DFT results

TiGeSiN4 [Cm], on the lattice of SnGeSiN4 by DFT (PBE) => calculated band gap 0.24 eV
TaNbB2 [R-3m] by MACE-MPA-0 (machine-learned potential) => bulk modulus 288 GPa
GeSi2N4 [P2_1/m], -0.5% biaxial strain parallel to (100) by PBE0@PBE => calculated band gap 5.83 eV
IrCuAl2 [P4/mmm], at 2 GPa by DFT (PBEsol) => change in volume -1.081 %
zinc-blende gallium nitride [F-43m], +2.4% (110) biaxial strain, out-of-plane dimension fixed by DFT (PBEsol) => lowest optical phonon at the zone centre (negative if imaginary) 485.0 cm⁻¹
CSi9 [R3m] by DFT (PBEsol) => density of states within about 0.2 eV of the Fermi level 0.073 states/eV per atom
Co [Fm-3m] by r2SCAN meta-GGA => bulk modulus 210 GPa [experiment: bulk modulus 187 GPa (fcc)]
GeSb2Se4 [I-4m2], at 1.5 GPa by DFT (PBE) => volume 25.9 Å³ per atom
LiPdGa2 [Fm-3m] by DFT-LDA => volume 13.6 Å³ per atom [experiment: volume 13.87 Å³/atom (diffraction)]
TiMoN2 [P-6m2] by DFT (PBEsol) => density of states within about 0.2 eV of the Fermi level 0.507 states/eV per atom
CaMg2Bi2 [P-3m1], +0.5% biaxial strain parallel to (0001) by DFT (PBEsol) => lowest optical phonon at the zone centre (negative if imaginary) 57.06 cm⁻¹
MgZnSiGeO6 [R3], -1.5% biaxial strain parallel to (0001) by DFT (PBE) => volume 9.5 Å³ per atom
ScPb2NbO6 [Pmm2] by MACE-MPA-0+D3(BJ) (machine-learned potential) (remark: without LO-TO splitting) => highest zone-center phonon frequency 709 cm⁻¹
Cs2BaPbBr6 [P4/mmm] by HSE06@PBE => calculated band gap 3.09 eV
MgAu [Pm-3m], at the lattice parameters of LiAu by PW91 => density of states within about 0.2 eV of the Fermi level 0.243 states/eV per atom
VTaC2 [R-3m], +1% biaxial strain in the (0001) plane, other dimensions held by DFT (PBE) => mean distance to the nearest neighbour 2.165 Å, shortest distance from Ta to its first shell of neighbours 2.212 Å, longest distance from Ta to its first shell of neighbours 2.212 Å